Calculated properties

At the rMS-RPBEl level, Co₂GaGe₂ (space group P3̄m1, no. 164) shows a density of states within about 0.2 eV of the Fermi level of 0.329 states/eV per atom.

At the PBEsol level, substitutional Bi on the Sb site in NbSiSb (space group P4/nmm, no. 129) (on 1 of 8 sublattice sites) shows a substitution energy of 0.77 eV.

According to PBE0, a neutral vacancy on the Ag sublattice in Rb₂AgBr₃ (space group Pnma, no. 62) (48 atoms/cell) has a largest spin moment on one atom of 0.133 μB.

At the LDA level, substitutional Fe on the Ni site (site 3 of 4) in CaY₃Ni₈ (space group Cm, no. 8) (on 1 of 24 sublattice sites) shows a density of states within about 0.4 eV of the Fermi level of 0.788 states/eV per atom, a spin polarisation near the Fermi level of -10.71 %, a net spin moment of the cell of 3.174 μB and a largest spin moment on one atom of 2.471 μB.

According to HSE06, alpha-copper(II) orthovanadate has a theoretical band gap of 2.92 eV. As measured, it has a band gap of 2.18 eV (powder, diffuse reflectance).

At the BEEF-vdW level, PuRu2 (space group Fd-3m) (remark: doubtful) shows a density of states within about 0.4 eV of the Fermi level of 2.186 states/eV per atom, a spin polarisation near the Fermi level of 61.11 % and a largest spin moment on one atom of 4.978 μB.

At the vdW-DF-C09 level, the (10-10) surface of CaCu2Al (space group R-3m) (12.1 Å film) shows a theoretical band gap of 0.00 eV.

At the BEEF-vdW level, a neutral Au antisite on the Ag site in AuAgCuIn₃ (space group C2/m, no. 12) (36 atoms/cell) shows a density of states within about 0.4 eV of the Fermi level of 0.338 states/eV per atom.

According to N12, KGeTe₃ (space group P1̄, no. 2) has a hole mass (harmonic mean over directions) of 0.738 m_e.

According to r2SCAN+SOC, the (100) face of YPd₂Si₂ (space group I4/mmm, no. 139) (t_film = 12.3 Å) has a surface energy of 1.70 J/m2.

At the r2SCAN level, the (0001) face of Ta₃S₄ (space group P6₃/m, no. 176) (t_film = 6.6 Å) shows a density of states within about 0.2 eV of the Fermi level of 0.332 states/eV per atom.

At the r2SCAN+D3(BJ)+SOC level, Bi3SbS2Se4 (space group Pm) shows an energy of mixing from Sb2SSe2 and Bi2SSe2 in the R3m structure of -1.168 meV/atom.

According to HISS+SOC, a thin film exposing the (110) face of Hf₂ZnIn (t ≈ 8 Å, outermost In atoms replaced with Al) has a theoretical band gap of 0.00 eV.

According to r2SCAN, BaLaNO (space group Pmc2₁, no. 26) (remark: doubtful: it relaxed to a cell whose proportions differ from the given one's by over 8%) has a theoretical widest gap near the Fermi level of 1.482 eV and a theoretical gap between filled and empty levels of 1.482 eV.

At the HSE06 level, the (110) surface of Au2Al (space group Cmc21) (9.6 Å film) (remark: doubtful: it includes the strain energy of another functional's geometry) shows a surface energy of 0.99 J/m2.

At the PBEsol level, the (101) surface of Hf5TiRh4 (space group P4/mmm) (9.6 Å film) shows a work function of 4.22 eV.